Simulation summary

At the HSE12s level, trigonal MgHg2Zn3Te6 (P3m1) shows a theoretical smallest direct gap of 1.219 eV.

According to N12-SX, monoclinic Rb2Al2BiAsH2 (Pm) (-2.4% strain along the [010] axis, no transverse cell relaxation) has a theoretical smallest direct gap of 2.139 eV.

At the GW (G0W0 from r²SCAN) level, BaLi4Sb2 (R-3m) (+2.25% shear strain between [0001] and [11-20]) shows a theoretical smallest direct gap of 1.924 eV and a median energy of the optical transitions of 4.207 eV.

According to HSE06+D3(BJ), monoclinic C20H14N2S6 (P2_1/c) (at p = 1.5 GPa) has a theoretical smallest direct gap of 1.473 eV.

According to HSE12s, tetragonal Na2SrSiSe4 (I-42m) has a theoretical smallest direct gap of 3.347 eV.

At the DFT-PBEsol level, monoclinic Sr2SnH8 (C2/m) shows a theoretical smallest direct gap of 2.424 eV.

At the optB88-vdW level, TlI-type stannous sulfide ((010) in-plane biaxial strain of +1%) shows a theoretical smallest direct gap of 0.762 eV. As measured, unstrained SnS (Pnma) has a smallest direct gap of 1.23 eV (20 K, photoreflectance).

At the AK13 level, monoclinic K4LiCuAsP (Cm) shows a theoretical smallest direct gap of 2.448 eV.

According to HSE06+D3(BJ), orthorhombic C2N2Te3 (Pnma) ((100) in-plane biaxial strain of +2.4%) has a theoretical smallest direct gap of 2.380 eV.

According to HSE06+D3, rhombohedral C5N4 (R3c) (at p = 3 GPa) has a theoretical smallest direct gap of 7.093 eV.

At the mBEEF level, CsBe4As3 (P4/mmm) (+3% uniaxial strain along [001], other dimensions held) shows a theoretical smallest direct gap of 1.106 eV.

At the DFT-HSE06 level, triclinic CsIBr6 (P-1) shows a theoretical smallest direct gap of 2.790 eV.